Simulation summary

We ran DFT (PBE) on the (11-20) surface of Y2ScAlN4 in R3m (8.2 Å film) and found that its E<sub>vac</sub> − E<sub>CBM</sub> is 2.40 eV.
We ran DFT (LDA) on a 2D sheet of Hf<sub>2</sub>SSe<sub>2</sub>Te in Pm (2 monolayers) and found that its E<sub>vac</sub> − E<sub>CBM</sub> is 5.15 eV.
We ran DFT (LDA) on the (110) facet of cubic ZnSe (t<sub>film</sub> = 10.1 Å) and found that its E<sub>vac</sub> − E<sub>CBM</sub> is 4.37 eV. Experiment gives the (110) surface of ZnSe (F-43m) an electron affinity of 4.12 eV ((110) face, photoemission ionisation energy minus band gap).
We ran RPBE on a sheet of Sn2ZrPtS8 and found that its E<sub>vac</sub> − E<sub>CBM</sub> is 5.22 eV.
We ran DFT (r2SCAN) on a 2D sheet of BiAsSeTe<sub>2</sub> in R3m (2 monolayers) (remark: doubtful) and found that its E<sub>vac</sub> − E<sub>CBM</sub> is 4.35 eV.
When the (111) surface of diamond cubic Si in Fd-3m (6.3 Å film, hydrogen-capped) is calculated with DFT (PBEsol), the E<sub>vac</sub> − E<sub>CBM</sub> is 3.58 eV.
When the (100) surface of ScAlN2 in C2/m (19.7 Å film) is calculated with DFT (PBE), the E<sub>vac</sub> − E<sub>CBM</sub> is 3.02 eV.
When a 2D sheet of CdBrI in P3m1 (2 monolayers) is calculated with PBE+D3(BJ) (remark: doubtful), the E<sub>vac</sub> − E<sub>CBM</sub> is 4.29 eV.
We ran PBE+D3(BJ) on the (0001) facet of alpha-quartz GeO<sub>2</sub> in P3<sub>2</sub>21 (t<sub>film</sub> = 9.5 Å) and found that its E<sub>vac</sub> − E<sub>CBM</sub> is 4.87 eV.
We ran DFT (r2SCAN) on the (110) surface of tetragonal Pb$_{4}$SSe$_{2}$Te in P4mm (d$_{slab}$ = 9.2 Å) and found that its E<sub>vac</sub> − E<sub>CBM</sub> is 3.69 eV.
We ran HSE06@PBE on the (110) surface of chalcopyrite AgGaSe2 in I-42d (4.3 Å film) and found that its E<sub>vac</sub> − E<sub>CBM</sub> is 3.61 eV.
We ran DFT (PBEsol) on the (100) surface of tetragonal SrTiO3 in I4/mcm (8.2 Å film) and found that its E<sub>vac</sub> − E<sub>CBM</sub> is 3.75 eV. As measured, SrTiO3 (perovskite, Pm-3m) has an electron affinity of 4.1 eV (single crystal).
When a sheet of Bi2Te3 in R-3m (1 layer) is calculated with hybrid DFT (HSE06), the E<sub>vac</sub> − E<sub>CBM</sub> is 4.22 eV. In experiments on Bi2Te3 (R-3m), the electron affinity is 5.2 eV.
When the (100) surface of In5PAs4 in I-4m2 (4.3 Å film) is calculated with DFT (PBE), the E<sub>vac</sub> − E<sub>CBM</sub> is 3.68 eV.
We ran HSE06@PBE on a 2D sheet of GeAsSe and found that its E<sub>vac</sub> − E<sub>CBM</sub> is 3.48 eV.
We ran HSEsol on a 2D sheet of In<sub>2</sub>SeS (remark: doubtful) and found that its E<sub>vac</sub> − E<sub>CBM</sub> is 4.52 eV.
We ran PBEsol+D3 on a (10-10) thin film of ZnTe (approximately 7 Å thick) and found that its E<sub>vac</sub> − E<sub>CBM</sub> is 3.29 eV.
When the (101) facet of ZrO<sub>2</sub> in P4<sub>2</sub>/nmc (t<sub>film</sub> = 11.8 Å) is calculated with DFT (LDA), the E<sub>vac</sub> − E<sub>CBM</sub> is 3.56 eV. In the lab, ZrO2 (phase not stated) shows an electron affinity of 2.5 eV.
We ran HSE06@PBE on the (11-20) facet of BaNa<sub>2</sub>S<sub>2</sub> in P-3m1 (t<sub>film</sub> = 13.6 Å) and found that its E<sub>vac</sub> − E<sub>CBM</sub> is 1.70 eV.
We ran r²SCAN+rVV10 on a 2D sheet of HfZr<sub>3</sub>Se<sub>8</sub> in P-3m1 (3 monolayers) and found that its E<sub>vac</sub> − E<sub>CBM</sub> is 5.30 eV.
We ran PBE+D3 on the (110) facet of GeSiO<sub>4</sub> in C222<sub>1</sub> (t<sub>film</sub> = 10.2 Å) (remark: doubtful: a label or description may not fit the structure that was computed) and found that its E<sub>vac</sub> − E<sub>CBM</sub> is 4.55 eV.
We ran hybrid DFT (HSE06) on the (11-20) facet of KScO<sub>2</sub> in R-3m (t<sub>film</sub> = 4.8 Å) and found that its E<sub>vac</sub> − E<sub>CBM</sub> is 1.24 eV.
When the (11-20) facet of Al<sub>2</sub>NP in P3m1 (t<sub>film</sub> = 5.2 Å) is calculated with rSCAN, the E<sub>vac</sub> − E<sub>CBM</sub> is 3.82 eV.
When the (100) facet of HfTiO<sub>4</sub> in C2/m (t<sub>film</sub> = 15.4 Å) is calculated with DFT (PBEsol), the E<sub>vac</sub> − E<sub>CBM</sub> is 3.91 eV.
When the (10-10) facet of wurtzite GaAs in P6<sub>3</sub>mc (t<sub>film</sub> = 3.4 Å) is calculated with revPBE+D3(BJ), the E<sub>vac</sub> − E<sub>CBM</sub> is 3.26 eV. When GaAs (cubic, F-43m) is measured, the electron affinity is 4.07 eV.
When the (0001) facet of hexagonal Na<sub>3</sub>P (t<sub>film</sub> = 13.2 Å) is calculated with DFT (PBEsol), the E<sub>vac</sub> − E<sub>CBM</sub> is 2.17 eV.
When a sheet of InGaSSe in P3m1 (2 layers) is calculated with PBE+D3(BJ) (remark: doubtful), the E<sub>vac</sub> − E<sub>CBM</sub> is 4.16 eV.
When the (10-10) facet of Zn<sub>3</sub>SSe<sub>2</sub> in P6<sub>3</sub>mc (t<sub>film</sub> = 6.9 Å) is calculated with RPBE, the E<sub>vac</sub> − E<sub>CBM</sub> is 3.77 eV.
When a 2D sheet of Sb<sub>2</sub>Se<sub>2</sub>Te in R3m (1-layer) is calculated with DFT (PBE) (remark: doubtful), the E<sub>vac</sub> − E<sub>CBM</sub> is 4.74 eV.
When a 2D sheet of InI in Cmcm (2 monolayers) is calculated with DFT (LDA), the E<sub>vac</sub> − E<sub>CBM</sub> is 3.29 eV.
When a 2D sheet of 1T-SnS<sub>2</sub> (3 monolayers) is calculated with PBE0@PBE, the E<sub>vac</sub> − E<sub>CBM</sub> is 4.63 eV. Experiment gives SnS2 (P-3m1) an electron affinity of 4.16 eV (single crystal, 300 K, slight surface contamination, possible band bending, XPS and IPES).
When the (100) facet of CaLaAlO<sub>4</sub> in I4mm (t<sub>film</sub> = 5.6 Å) is calculated with HSE06@PBE, the E<sub>vac</sub> − E<sub>CBM</sub> is 1.63 eV.